crystal; symmetry; system; functional; remark; result; experiment
cubic Cs2ZrI6; -; -; r²SCAN; -; computed direct gap Eg,dir 2.123 eV; -
Sr2Bi2O7; No. 12; -; GGA-PBEsol; -; V/N 19 Å³ per atom; -
HfTi3N2; Imma; on the lattice of Ti3VN2; r²SCAN; -; computed band gap Eg 0.0 eV; -
ZrSnSe4; No. 10; -; r²SCAN+rVV10; -; average DOS within approximately ±0.2 eV of the Fermi level 0.171 states/eV per atom; -
CsBH2F2; No. 115; Pmm2 order with 0% unlike pairs; GGA-PBEsol; -; V/N 17 Å³ per atom; -
CoNi3Cu2; P-3m1; -; EAM (force field); -; B0 156 GPa; -
PtCuGaIn; No. 216; -; r²SCAN; -; computed band gap Eg 0.0 eV; -
wurtzite CdTe; P63mc; +3.6% shear strain between [11-20] and [1-100]; GGA-PBEsol; -; conduction-band effective mass 0.06 m₀; unstrained CdTe (F-43m): electron mass = 0.11 m_e (298 K)
Ti4RuCo4Ni; No. 123; +1.5% biaxial strain in the (001) plane; r²SCAN; -; "average DOS within approximately ±0.2 eV of the Fermi level 0.873 states/eV per atom; total energy per atom referenced to zero strain 6.485 meV atom⁻¹; average in-plane stress (tensile positive) 6.012 GPa"; -
Hf8V3CrIr4; Pm-3m; -; r²SCAN; -; V/N 17 Å³ per atom; -
CmPd3; No. 221; -; r²SCAN; -; V/N 18 Å³ per atom; -
MgAl2GeO6; P-3m1; -2.4% biaxial strain in the (0001) plane, other dimensions held; G0W0+BSE; -; n(589 nm) with excitonic effects 1.690; -
Cr5Ge3C; No. 193; -3.6% uniaxial strain along [0001]; GGA-PBEsol; -; V/N 11 Å³ per atom; -
Nb2CoCu; I4/mmm; -; PET-OMat-S (machine-learned potential); -; lowest q = 0 optical phonon frequency ν_opt (minus sign if imaginary) 111.8 1/cm; -
Ni2Au3CuSn6; No. 162; -0.5% biaxial strain in the (0001) plane; MACE-MPA-0 (machine-learned potential); -; "total energy per atom referenced to zero strain 0.465 meV atom⁻¹; average in-plane stress (tensile positive) -0.723 GPa"; -
CBrN; No. 160; -; TASK; -; hole effective mass mh* harmonically averaged over directions 2.033 m₀; -
Cs2CeCl6; No. 225; -; HSE; doubtful; hole effective mass mh* harmonically averaged over directions 2.457 m₀; -
Li2AuBi; No. 63; -; r²SCAN; -; formation energy per atom -0.5 eV per atom; -
CrNb2CN2; I4/mmm; -; DFT-LDA; -; net spin moment 0.3 μ_B/atom; -
YZnGa; No. 44; -3% uniaxial strain along [001]; r²SCAN; -; computed band gap Eg 0.0 eV; -
FeZnPb2O6; No. 146; +3% uniaxial strain along [0001], other dimensions held; HSE; -; maximum site-projected spin moment 4.155 Bohr magnetons; -
KBiZr2O6; No. 146; -; r²SCAN; -; B0 101 GPa; -
post-perovskite Al2O3; -; at 1.5 GPa; GGA-PBEsol; -; V/N 8 Å³ per atom; Al2O3 (R-3c) at ambient pressure: volume = 8.47 Å³/atom (300 K, diffraction)
Lu2NbVO8; I-4m2; -; MACE-MPA-0 (machine-learned potential); without LO-TO splitting; highest optical phonon frequency at Γ 892 1/cm; -